Simulation summary

| formula | space group | system | functional | remark | result | measured |
|---|---|---|---|---|---|---|
| ZnCoS2 | P-4m2 | - | DFT-HSE06 | - | computed energy gap 3.36 eV | - |
| Zr$_{2}$CO | R-3m, #166 | spin-orbit: if heavy | phonons alone in r2SCAN, at 300 K | - | phonon-limited electrical resistivity at 300 K 16.91 μΩ·cm; electron MFP at 300 K (r²SCAN, incl. SOC correction if any) 7.6 nm | - |
| LiAg$_{6}$Au | P4/mmm, #123 | (112) surface | DFT-r2SCAN | - | E$_{vac}$ − E$_{F}$ 4.29 eV | - |
| SnGeTeSe | R3m, #160 | - | r2SCAN+rVV10 | - | mean atomic volume 27.5 Å3/atom | - |
| FeAl(BO$_{3}$)$_{2}$ | R-3, #148 | - | HSE06, on the structure from r2SCAN+U, of the electrons alone, at long wavelengths | - | optical anisotropy Δn 0.089; index of refraction (n) 1.908 | - |
| Li2Te | P63/mmc | - | r2SCAN+rVV10 | - | magnetic moment per atom 0.00 μ_B/atom | - |
| CsGaBr4 | Pna21 | (211) surface | DFT-r2SCAN | - | surface energy per unit area 0.08 J m⁻² | - |
| HfSiO$_{4}$ | I4$_{1}$/amd, #141 | - | DFT-r2SCAN | - | highest Γ-point phonon frequency without LO–TO splitting 1026 cm-1; fraction of the full-spectrum IR intensity in the strongest line between 770 and 1250 cm⁻¹ 43 %; integrated intensity of the strongest infrared band in the 770–1250 cm⁻¹ region 2408 km/mol per formula unit; ΣI_IR/V (770–1250 cm⁻¹) 52.83 km/mol per Å³; wavenumber of the most intense infrared band in the 770–1250 cm⁻¹ region 877 cm-1 | highest zone-centre phonon 1022 cm⁻¹ (powder, Raman spectroscopy) |
| GaGe$_{2}$SbTe$_{6}$ | P312, #149 | - | r2SCAN+rVV10 | - | mean atomic volume 31.4 Å3/atom | - |
| Lu$_{2}$TiS$_{5}$ | C2/m, #12 | - | rev-vdW-DF2 | - | mean atomic volume 22.8 Å3/atom | - |
| K$_{2}$TaSbO$_{6}$ | P4/mmm, #123 | - | G₀W₀@r2SCAN, with spin-orbit coupling where it matters, averaged at 300 K, over all directions | - | G0W0 avg. electron mass m* 0.27 m0 | - |
| Mg$_{7}$CdO$_{8}$ | R-3m, #166 | - | DFT-HSE06 | - | computed energy gap 4.19 eV | - |
| ZnMn2WN4 | I-4 | temperature: 300 | Boltzmann equation in PET-OMat, on a structure that the potential relaxed and DFT didn't | without scattering by spins | lattice thermal conductivity κ$_{b}$ at 300 K from BTE calculations with an ML potential 11.42 W/m-K; lattice thermal conductivity along [001] at 300 K obtained by solving the BTE with MLIP force constants 11.24 W/m-K | - |
| Pr$_{2}$BC$_{2}$ | C2/m, #12 | (10-3) surface | DFT-r2SCAN | - | surface energy per unit area 1.35 J m⁻² | - |
| Sc$_{4}$TiO$_{8}$ | Amm2, #38 | - | DFT (LDA) | - | enthalpy of formation -3.78 eV atom⁻¹ | - |
| Li$_{3}$TlF$_{6}$ | P31c, #159 | - | r2SCAN+rVV10 | - | density 5.27 g/cm3; energy above the convex hull of competing phases 58 meV atom⁻¹; energy of cohesion 3.94 eV atom⁻¹ | - |